PBE0 gives bismuthinite (Bi2S3) (space group Pnma) a computed band gap of 2.74 eV. As measured, it has a band gap of 1.3 eV (298 K).
DFT (PBEsol) predicts that BaEu2ZnO5 (space group Pnma) has a magnetic moment of 1.33 μB/atom.
vdW-DF2 gives sillenite-type Bi12TiO20 a formation energy of -1.58 eV/atom.
DFT (PBEsol) predicts that cubic perovskite cesium calcium chloride has a volume of 30.6 Å³/atom.
DD-r2SCANH with spin-orbit coupling gives pyrite-type ruthenium diselenide (on the r2SCAN structure) a computed least direct gap of 1.06 eV.
vdW-DF-cx gives Rb3Nb2AsSe11 (space group Cc) a formation energy of -0.74 eV/atom.
revPBE+D3 gives NaLiHSiB3O8 (space group P21/c) a bulk modulus of 66 GPa.
vdW-DF3-opt2 gives half-Heusler titanium nickel tin (space group F-43m) a computed least direct gap of 1.17 eV.
QSGW predicts that BeAl2O4 (space group Pnma) (on the r2SCAN structure) has a computed least direct gap of 11.34 eV. Experiment gives it a band gap of 9.0 eV (chrysoberyl, single crystal).
r2SCAN0 gives dimorphite (tetraarsenic trisulfide) (space group Pnma) a computed least direct gap of 3.90 eV.
OFR2 gives D022 vanadium trialuminide a spin moment of V of 0.00 μB.
optB88-vdW predicts that perovskite KCuF3 (space group I4/mcm) has a computed band gap of 0.22 eV.
DFT (r2SCAN) gives CaMg2Bi2 (space group P-3m1) a lattice constant a of 4.754 Å and a lattice constant c of 7.697 Å. Experiment gives CaMg2Bi2 (P-3m1) a = 4.733, c = 7.678 Å (CaAl2Si2 type, trigonal, 300 K, neutron powder diffraction).
G0W0 from r2SCAN gives Cs2AgInCl6 double perovskite (space group Fm-3m) (on the r2SCAN+rVV10 structure) a computed band gap of 3.09 eV.
PBE+D3 predicts that monoclinic zinc tungstate has a highest phonon at Γ with LO-TO splitting of 873 cm⁻¹.
revTPSS gives Na2In2GeS6 (space group Cc) a computed band gap of 2.58 eV. Experiment gives it a band gap of 3.17 eV (powder, 298 K, UV-vis diffuse reflectance).
HSE06+D3 gives ThCr2Si2-type BaPd2As2 a lattice constant a of 4.410 Å and a lattice constant c of 10.126 Å. In experiments on BaPd2As2 (I4/mmm), a = 4.486, c = 10.315 Å (high-temperature form, ThCr2Si2 type).
rev-vdW-DF2 predicts that fcc silver has a lattice constant a of 4.103 Å. Experiment gives it a = 4.08 Å (cubic, 300 K).
r2SCAN+D4 gives berndtite (tin disulfide) (space group P-3m1) (remark: without LO-TO splitting) a highest zone-center phonon of 345 cm-1. As measured, it has a highest zone-centre phonon of 339 cm⁻¹ (single crystal, room-temperature far-infrared reflectivity).
DFT (LDA) predicts that rocksalt gadolinium nitride has a magnetic moment of 3.50 μB/atom. As measured, it has a saturation moment per atom of 3.3 μB (0 K).
r2SCAN+U gives perovskite KNiF3 (space group Pm-3m) a computed least direct gap of 5.11 eV. In the lab, KNiF3 (Pm-3m) shows a band gap of 6.2 eV (cubic perovskite, approximate value).
r2SCAN+rVV10 predicts that dhcp La (space group P63/mmc) has an isotropic shear modulus of 13.4 GPa, an isotropic Young's modulus of 33.7 GPa, an isotropic Poisson's ratio of 0.260, an elastic constant C11 of 42.8 GPa, an elastic constant C12 of 18.4 GPa and an elastic constant C13 of 9.9 GPa. In the lab, it shows a shear modulus of 14.3 GPa (α, dhcp), a Young's modulus of 38 GPa (dhcp) and a Poisson's ratio of 0.288 (A3 (hexagonal)).
DFT (r2SCAN) predicts that mercury indium selenide (HgIn2Se4) (space group I-4) has a lattice constant a of 5.946 Å and a lattice constant c of 11.650 Å. In the lab, it shows a = 5.764, c = 11.8 Å.
vdW-DF2 predicts that KAl3(SO4)2(OH)6 (space group R-3m) has a formation energy of -1.92 eV/atom. In the lab, it shows a formation enthalpy of -5169.8 kJ/mol (alunite, 298 K, synthetic, almost stoichiometric).